- Si7C4Ge3 [R3m]: PET-MAD-S 1.6 (machine-learned potential) atomic volume 14.2 Å³ per atom
- orthorhombic In2 N5 Sc2 Y1 [Imm2, No. 44]: r²SCAN atomic volume 12.5 Å³ per atom
- tetragonal Ge1 O6 Zr2 [I4/mmm, No. 139]: SevenNet-l3i5 (machine-learned potential) atomic volume 10.8 Å³ per atom
- trigonal cadmium monosulfide (CdS) [P3m1, No. 156]: LDA atomic volume 24.1 Å³ per atom; vs lab value: CdS (F-43m): volume 24.81 Å³/atom (diffraction)
- tetragonal Co1 Fe1 Pt2 [P4/mmm, No. 123]: PET-OMat-S (machine-learned potential) atomic volume 13.1 Å³ per atom
- monoclinic S2 Se1 Sn4 Te1 [Pm, No. 6], biaxial ε_∥ = -0.5%, (100) plane: rev-vdW-DF2 atomic volume 27.6 Å³ per atom
- triclinic Bi2 Ni3 O8 Pt1 [P-1, No. 2]: PBE+U atomic volume 12.9 Å³ per atom
- tetragonal Ca1 O6 Sr1 Ti1 Zr1 [I-4, No. 82], uniaxially strained by -2% along [100]: PET-MAD-S 1.6+D3(BJ) (machine-learned potential) atomic volume 12.3 Å³ per atom
- GaAlP2 [P3m1]: PBE+D3(BJ) atomic volume 20.3 Å³ per atom
- KInBrI [R3m], at 1.5 GPa: PET-OMAD-S (machine-learned potential) atomic volume 35.2 Å³ per atom
- rhombohedral Li2 Nb1 O6 Ta1 [R3, No. 146], R3 ordering, 23% unlike pairs: GGA-PBEsol atomic volume 11.6 Å³ per atom
- monoclinic Hg1 O7 Zn6 [C2/m, No. 12]: GGA-PBE atomic volume 11.2 Å³ per atom
- hexagonal ordered W0.75Mo0.25S2 [P-6m2, No. 187], biaxial ε_∥ = +1.5%, (0001) plane: PET-OMAD-S+D3(BJ) (machine-learned potential) atomic volume 16.9 Å³ per atom
- monoclinic ordered In0.375Al0.625P [Cm, No. 8]: GGA-PBEsol atomic volume 22.1 Å³ per atom
- Fe3RhCo2 [Pmma], +1.6% uniaxial strain along [001]: MACE-MPA-0 (machine-learned potential) atomic volume 12.4 Å³ per atom
- tsumoite (bismuth monotelluride), biaxial ε_∥ = -3%, (0001) plane: PET-MAD-S 1.6+D3(BJ) (machine-learned potential) atomic volume 34.1 Å³ per atom; vs lab value: unstrained BiTe (P-3m1): volume 33.89 Å³/atom (diffraction)
- hexagonal B1 La1 Pt3 [P6/mmm, No. 191]: GGA-PBEsol atomic volume 16.4 Å³ per atom
- monoclinic C1 N1 Nb1 Ta1 [Cm, No. 8]: PET-MAD-S 1.6 (machine-learned potential) atomic volume 11.2 Å³ per atom
- LiW2O4 [Fd-3m]: PET-OMat-S (machine-learned potential) atomic volume 13.1 Å³ per atom
- orthorhombic B2 Fe1 Ni1 [Amm2, No. 38], uniaxially strained by +2.4% along [010]: LDA atomic volume 7.6 Å³ per atom
- orthorhombic ordered In0.5Ga0.5N [Pmc2_1, No. 26], uniaxially strained by -0.5% along [001]: GFN1-xTB (tight binding) atomic volume 14.8 Å³ per atom
- Cd6S3SeTe2 [P3m1], +0.75% uniaxial strain along [11-20]: Stillinger-Weber (force field) atomic volume 28.2 Å³ per atom
- cubic SrTiO3 [Pm-3m]: GGA-PBEsol atomic volume 11.7 Å³ per atom; vs lab value: volume 11.91 Å³/atom (diffraction)
- orthorhombic Cu1 In1 S1 Se1 [I2_12_12_1, No. 24]: MACE-MPA-0 (machine-learned potential) atomic volume 23.6 Å³ per atom
- rhombohedral Bi1 Sb1 Te3 [R3m, No. 160]: PBE+D3 atomic volume 33.9 Å³ per atom
- tetragonal La1 Ni2 Sn2 [I4/mmm, No. 139]: GGA-PBEsol atomic volume 20.2 Å³ per atom
- LaYGa2O6 [P4/mmm]: GGA-PBEsol atomic volume 11.2 Å³ per atom
- Li2BiAsF12 [P-1]: GGA-PBE atomic volume 13.9 Å³ per atom
- half-Heusler TiNiSn [F-43m]: GGA-PBEsol atomic volume 16.8 Å³ per atom; vs lab value: volume 17.44 Å³/atom (diffraction)
- tetragonal Hf2 K1 O6 Sc1 [I-42m, No. 121]: SevenNet-0 (machine-learned potential) atomic volume 12.8 Å³ per atom
- trigonal Al1 Ga5 N6 [P3m1, No. 156], biaxial ε_∥ = -1.2%, (10-10) plane: GGA-PBE atomic volume 11.4 Å³ per atom
- hexagonal-diamond germanium [P6_3/mmc, No. 194], biaxial ε_∥ = +1.5%, (0001) plane: GGA-PBEsol atomic volume 23.5 Å³ per atom; vs lab value: unstrained Ge (Fd-3m): volume 22.63 Å³/atom (298 K, diffraction)